Computed values

| Crystal | Space group | Case | Theory | Remark | Result | experiment |
|---|---|---|---|---|---|---|
| A15 V3Ga | Pm-3n | - | PBEsol | the magnetic order is undecided | highest magnetic moment on any atom 0.07 μ_B; magnetization 0.07 T; modulus of the electron spin polarization P(E_F) 7 %; energy of the lowest non-ferromagnetic order relative to the ferromagnetic state 0.0 meV per magnetic atom | - |
| potassium chromium oxide KCr₄O₈ | I4/m, tetragonal | double counting: following, kelvin: 600 | PBEsol+DMFT at 600 K | - | spectral weight on magnetic ions normalised to the total at the poorer edge of the DMFT energy gap, assigned 0 if there is no gap or a broad band sets it 0.0 % | - |
| Cs2AgFeCl6 | Fm-3m | - | HSE06 | - | computed lowest direct bandgap 2.38 eV; mass density 3.82 g/cm³ | - |
| Na-Mg-Sn compound Na₂MgSn | F4̄3m, cubic | - | r²SCAN | - | mass density 3.25 g/cm³; formation energy with respect to competing phases 31 meV/atom; cohesive energy E_c 2.03 eV per atom | - |
| RaSiN₂ | Cmce, orthorhombic | - | r²SCAN | - | mass density 7.24 g/cm³; formation energy with respect to competing phases -150 meV/atom; cohesive energy E_c 5.19 eV per atom | - |
| Li₂MoSiO₅ | P4/nmm, tetragonal | ISPIN = 1 | r²SCAN | - | shear modulus μ 56 GPa; elastic modulus (E) 143 GPa | - |
| iron aluminum oxide Fe₃AlO₆ | Ima2, orthorhombic | - | r²SCAN | - | E_form -2.02 eV per atom | - |
| strontium osmium germanide SrOs₂Ge₂ | I4/mmm, tetragonal | - | r²SCAN | - | bulk modulus B 103 GPa | - |
| K₅NiOTe₂ | P2₁, monoclinic | - | a learned potential, on a structure that the potential relaxed and DFT didn't | - | volume after relaxation with a machine-learning interatomic potential instead of DFT 33.25 Å3/atom; formation energy from a machine-learning potential on its own relaxed structure without DFT relaxation -1.127 eV per atom; MLIP energy above competing phases (MLIP-relaxed structure, no DFT relaxation) 36 meV/atom | - |
| IrAsS | Pca21 | - | PBE | - | computed lowest direct bandgap 2.04 eV | - |
| NaCO₃ | P2₁/c, monoclinic | - | r²SCAN | the magnetic order is undecided | magnetization M 0.20 μB/atom | - |
| Gd3NCl6 | C2/m | - | r²SCAN+rVV10 | - | mass density 4.41 g/cm³; formation energy with respect to competing phases 49 meV/atom; cohesive energy E_c 5.07 eV per atom | - |
| zirconium titanium selenide ZrTiSe₄ | P2/m, monoclinic | - | r²SCAN+rVV10 | - | E_form -1.42 eV per atom | - |
| silver ruthenium niobium oxide Ag₂RuNbO₆ | R3, rhombohedral | - | r²SCAN | - | highest magnetic moment on any atom 1.43 μ_B; magnetization 0.00 T; energy of the lowest non-ferromagnetic order relative to the ferromagnetic state -34.7 meV per magnetic atom | - |
| Na₂RuSbO₆ | R3̄, rhombohedral | - | HSE06 | - | E_form -1.44 eV per atom | - |
| potassium actinium oxide K₃AcO₃ | Pm3̄m, cubic | - | HSE06 | - | computed lowest direct bandgap 2.47 eV | - |
| yttrium magnesium hydride Y₅Mg₃H₆ | P4mm, tetragonal | - | r²SCAN | - | mass density 3.62 g/cm³; formation energy with respect to competing phases 13 meV/atom; cohesive energy E_c 3.38 eV per atom; DOS(E_F) 0.35 per eV per atom | - |
| calcium magnesium nitride Ca₃Mg₃N₄ | P3m1, trigonal | - | DD-RSH-CAM | - | computed minimum direct energy gap less the fundamental gap with the dielectric-dependent range-separated hybrid DD-RSH-CAM 0.04 eV | - |
| Pb2V3O9 | P1 | - | r²SCAN+U | the magnetic order is undecided | highest magnetic moment on any atom 0.72 μ_B; magnetization 0.06 T; energy of the lowest non-ferromagnetic order relative to the ferromagnetic state 0.0 meV per magnetic atom | - |
| magnesium vanadium selenide MgV₂Se₄ | I4₁/amd, tetragonal | - | r²SCAN | - | magnetization M 0.57 μB/atom | - |
| cesium nickel platinum antimonide Cs₄NiPtSb₄ | C2/m, monoclinic | - | r²SCAN | - | magnetization M 0.00 μB/atom | - |
| Pt-Ga compound PtGa | Pm3̄m, cubic | - | r²SCAN | - | E_form -0.49 eV per atom | PtGa (P213): formation enthalpy -114.6 kJ/mol (298 K, direct synthesis calorimetry) |
| silicon pyrophosphate | P6₃/m, hexagonal | - | PBE | - | magnetization M 0.00 μB/atom | - |
| nickel iron fluoride NiFeF₆ | P2₁/c, monoclinic | - | r²SCAN | - | volume 11.5 Å3/atom | - |
| BiCuSeCl₂ | Cmcm, orthorhombic | - | r²SCAN+rVV10 | - | magnetization M 0.00 μB/atom | - |
| potassium calcium manganese oxide KCaMnO₄ | Fdd2, orthorhombic | element: K, temperature: 1200, vacancies: 2 | PET-OMat, by classical dynamics | an upper limit | log10 K self-diffusivity (or upper limit) in MD simulations with a universal machine-learned force field at T = 1200 K and 2% K-site vacancy concentration -6.92 cm²/s; log10 partial ionic conductivity of potassium at 1200 K with 2% of K sites unoccupied (MD with a universal ML force field, value or upper bound) -2.81 S/cm | - |
| MnV₂O₃(OH)₃ | P1, triclinic | - | r²SCAN+U+rVV10 | - | computed E_gap 0.74 eV | - |
| BiNiO(AsO₄) | P1̄, triclinic | - | r²SCAN+U | - | highest magnetic moment on any atom 1.71 μ_B; magnetization 0.00 T; energy of the lowest non-ferromagnetic order relative to the ferromagnetic state -4 meV per magnetic atom | - |
| GaIrS3 | Cmc21 | - | HSE06 | - | computed E_gap 2.40 eV | - |
| Ba₂HgO₂I₂ | C2/m, monoclinic | - | LDA | - | volume 26.9 Å3/atom | - |
| MnCrF4 | I4/mcm | - | r²SCAN+rVV10 | - | mass density 4.37 g/cm³; formation energy with respect to competing phases 32 meV/atom; cohesive energy E_c 4.61 eV per atom | - |
| thallium mercury telluride Tl₂HgTe₄ | I4̄2d, tetragonal | ISPIN = 1 | r²SCAN+rVV10 | - | mass density 7.54 g/cm³; cohesive energy E_c 2.37 eV per atom; DOS(E_F) 0.022 per eV per atom | - |